First-principles data

Task: estimate the r2SCAN+rVV10 result for MgZn2HgSTe3 (Pm) (remark: doubtful: it includes the strain energy of another functional's geometry).
Answer: formation energy from the elements -0.62 eV atom⁻¹

Q: What does rVV10 give for C8H8OS2 (P-1) (+0.5% biaxial strain in the (001) plane)?
A: The calculated minimum direct band gap is 1.961 eV.

Q: What does r2SCAN give for Co2Ag3Al2 (C2/m) (-0.8% biaxial strain in the (001) plane)?
A: The V/N is 14.2 Å³ per atom.

Task: estimate the MACE-MPA-0 (machine-learned potential) result for Ga4Al3NAs6 (R3m).
Answer: stiffness matrix element C44 28.40 GPa, νH 0.375, theoretical Vickers hardness (Hv, empirical model) 3.168 GPa, longitudinal wave velocity of the polycrystalline aggregate 4.832 km s⁻¹, vt (polycrystal) 2.161 km s⁻¹ and θD from the mean sound velocity 260.1 K

Q: What does PBEsol give for InFeIr2 (Fm-3m)?
A: The net magnetic moment μ is 1.07 μ_B/atom.

Q: What does HSE06 give for La3Pt3InGaSn (Pm) (-3% biaxial strain in the (100) plane)?
A: The density of states N(E) averaged over approximately EF ± 0.2 eV is 0.496 states/eV per atom, the strain energy is 22.81 meV per atom and the mean in-plane normal stress in the tension-positive convention is -5.370 GPa.

Task: estimate the PBE0 result for Cd4S2SeTe (P3m1) (-3% uniaxial strain along [0001]).
Answer: calculated E_gap 1.51 eV

Task: estimate the r2SCAN result for MnSe (P63mc) (remark: not the ground state).
Answer: V/N 26.0 Å³ per atom
When MnSe (P63mc) is measured, the volume is 24.70 Å³/atom (diffraction).

Q: What does Stillinger-Weber (force field) give for Cd3Hg2SSe4 (R3m) (+2% uniaxial strain along [0001])?
A: The V/N is 27.5 Å³ per atom.

Task: estimate the r2SCAN result for ScTlSe2O8 (P-3m1).
Answer: median optical excitation energy 8.843 eV

Task: estimate the PET-OMAD-S (machine-learned potential) result for GaAl7Sb2As6 (Pm).
Answer: isotropic shear modulus μ (Hill approximation) 33.37 GPa, Hill-averaged Young's modulus 84.81 GPa, νH 0.271, theoretical Vickers hardness (Hv, empirical model) 5.038 GPa, longitudinal wave velocity of the polycrystalline aggregate 5.112 km s⁻¹ and vt (polycrystal) 2.865 km s⁻¹

Q: What does PBEsol give for Mn2CoSi3 (Cmmm) (+4.5% uniaxial strain along [100], other dimensions held) (remark: doubtful)?
A: The strain energy is 24.60 meV per atom.